DFT results

CrPt3 in I4/mmm, no spin / DFT (r2SCAN) / calculated band-gap energy: 0.00 eV
Zn₃Be₂S₅ in R3m / AK13 / calculated band-gap energy: 4.21 eV
Al₃Fe₅ in Cmmm, -0.75% strain applied along the [001] axis / PBEsol+DMFT / calculated band-gap energy: 0.00 eV
SnCdTe2 in P-4m2 / DFT-PBEsol (remark: doubtful: the gap is so narrow that the bands may be crossed or inverted) / calculated band-gap energy: 0.08 eV
Rb2I3BrF2 in Amm2, Amm2 order with 0% unlike pairs / DFT-PBEsol / calculated band-gap energy: 0.71 eV
AgCrP2S6 in P2/c, -2.4% uniaxial strain along [001] / rev-vdW-DF2 (remark: not the ground state) / calculated band-gap energy: 0.59 eV; vs lab value: unstrained AgCrP2S6 (P2/c): optical gap 1.32 eV (300 K, absorption onset from transmission and reflection)
LiYBaTe₃ in P2₁/m, using the BaYLiSe₃ cell parameters / DFT-PBEsol (remark: doubtful: the gap is so narrow that the bands may be crossed or inverted) / calculated band-gap energy: 0.11 eV
alpha-cristobalite SiO₂ in P4₁2₁2, sheared by +1.5% between the [001] and [110] axes / DD-RSH-CAM / calculated band-gap energy: 10.83 eV; vs lab value: unstrained SiO2 (amorphous, fused silica): band gap 9.0 eV (298 K)
Bi₃RuMn in Cmmm / PBEsol+DMFT / calculated band-gap energy: 0.00 eV
Pd₅Co in Cmmm / r²SCAN-L / calculated band-gap energy: 0.00 eV
AlTa₂C MAX phase, external pressure of 5 GPa / HSE12s+SOC / calculated band-gap energy: 0.00 eV; vs lab value: AlTa2C (211 MAX phase, P63/mmc) at ambient pressure: band gap 0 eV (a metal, no gap)
chalcopyrite MgSiP₂ in I4̄2d, -4.5% strain applied along the [110] axis / GW (G0W0 from r²SCAN) / calculated band-gap energy: 2.31 eV; vs lab value: unstrained MgSiP2 (chalcopyrite, I-42d): band gap 2.34 eV (UV-vis-NIR transmittance)